{"formula": "Rb2O2", "sg": "Immm", "xc": "r²SCAN", "highest Γ-point phonon frequency without LO–TO splitting [1/cm]": 828, "phonon frequency ω of the strongest Raman-active mode with 120 < ω < 400 cm⁻¹ [1/cm]": 275, "absolute Raman efficiency of the dominant line in the 120–400 cm⁻¹ window [10⁻⁹ per cm and steradian]": 30.2, "area of the dominant Raman band in the 120–400 cm⁻¹ window normalised to the whole-spectrum area [%]": 19, "total Raman dS/dΩ (non-LO modes, 120–400 cm⁻¹) [10⁻⁹ per cm and steradian]": 43.6, "experiment": "highest zone-centre phonon = 782 cm⁻¹ (powder, Raman)"}
{"formula": "rhombohedral ordered Ta0.5Nb0.5C", "sg": "R-3m", "xc": "r²SCAN", "E_f [eV/atom]": -0.67}
{"formula": "monoclinic O8Pt2SnZn2", "sg": "C2/m", "xc": "r²SCAN", "net magnetization [Bohr magnetons per atom]": 0.00}
{"formula": "rhombohedral VW4(11-20) surface", "sg": "R-3m", "xc": "r²SCAN", "surface energy γ [J/m²]": 3.46}
{"formula": "hexagonal Al3NbO6", "sg": "P63/mmc", "xc": "HSE06", "calculated E_g (direct) [eV]": 2.80, "calculated band gap with SOC [eV]": 2.46}
{"formula": "orthorhombic SeSn3Te2", "sg": "Cmc21", "xc": "r2SCAN+rVV10", "net magnetization [Bohr magnetons per atom]": 0.00}
{"formula": "orthorhombic chromium dioxide", "sg": "Pbcn", "xc": "r2SCAN+U", "E_f [eV/atom]": -2.06, "experiment": "CrO2 (P42/mnm): formation enthalpy = -143 kcal/mol"}
{"formula": "trigonal ordered PtSe1.5S0.5", "sg": "P-3m1", "xc": "r2SCAN+rVV10", "E_f [eV/atom]": -0.43}
{"formula": "orthorhombic phosphorus trifluoride(011) surface", "sg": "Pnma", "xc": "r2SCAN+rVV10", "surface energy γ [J/m²]": 0.08}
{"formula": "BiAsO3", "sg": "Pnn2", "xc": "r²SCAN", "r2SCAN-calculated ε_inf": 4.72}
{"formula": "hexagonal As2BaIn2", "sg": "P63/mmc", "xc": "HSE06+D3", "calculated E_g (direct) [eV]": 0.29, "mass per unit volume [g/cm³]": 5.98, "energy relative to competing phases [meV per atom]": 10}
{"formula": "orthorhombic ordered Sc0.5Al0.5N", "sg": "Pna21", "xc": "r2SCAN, for one domain at 0 K", "magnitude of the longitudinal piezoelectric coefficient d_33 along c [pC/N]": 48.3}
{"formula": "rhombohedral CuFe5GeV3", "sg": "R3m", "xc": "r²SCAN", "remark": "the magnetic order is undecided", "maximum local moment m_max [μB]": 2.63, "saturation magnetisation μ_0M_s [T]": 0.71, "Fermi-level spin polarization magnitude [%]": 23}
{"formula": "orthorhombic CuHfSi(101) surface", "sg": "Pnma", "xc": "r²SCAN", "surface energy γ [J/m²]": 2.10}
{"formula": "rhombohedral InPSi8(11-20) surface", "sg": "R3m", "xc": "r²SCAN", "surface energy γ [J/m²]": 1.38}
{"formula": "tetragonal Mg2N2Zn(101) surface", "sg": "I4/mmm", "xc": "r²SCAN", "valence band maximum below the vacuum level [eV]": 4.32}
{"formula": "orthorhombic B2CoFe", "sg": "Pmc21", "xc": "r²SCAN", "rigidity modulus [GPa]": 155, "Young modulus [GPa]": 392}
{"formula": "monoclinic Mg4O5V", "sg": "C2/m", "xc": "Boltzmann equation in r2SCAN+U", "remark": "without scattering by spins", "lowest directional κ_L at room temperature (r2SCAN+U, phonon BTE) [W/m-K]": 21.40, "isotropically averaged lattice contribution to the thermal conductivity at room temperature (DFT+U, r2SCAN functional) [W/m-K]": 28.5}
{"formula": "Sr2AlTaO6", "sg": "R-3m", "xc": "HSE06", "calculated E_g (direct) [eV]": 4.17, "calculated band gap with SOC [eV]": 4.08, "mass per unit volume [g/cm³]": 6.69, "energy relative to competing phases [meV per atom]": 34}
{"formula": "rhombohedral F3NaOsSn3", "sg": "R3m", "xc": "r²SCAN", "net magnetization [Bohr magnetons per atom]": 0.00}
{"formula": "rhombohedral SbScTe3", "sg": "R-3", "xc": "r2SCAN+D4", "volume [Å³ per atom]": 32.7}
{"formula": "Hf2Si3", "sg": "Pmmn", "case": "(112) surface", "xc": "r2SCAN+rVV10", "surface energy γ [J/m²]": 1.85}
{"formula": "triclinic Al2FeO12P3", "sg": "P-1", "xc": "r2SCAN+U", "bulk modulus B [GPa]": 129}
{"formula": "monoclinic B32Lu7OsRe2ThV5", "sg": "Pm", "xc": "r²SCAN", "maximum local moment m_max [μB]": 0.81, "saturation magnetisation μ_0M_s [T]": 0.00, "Fermi-level spin polarization magnitude [%]": 63}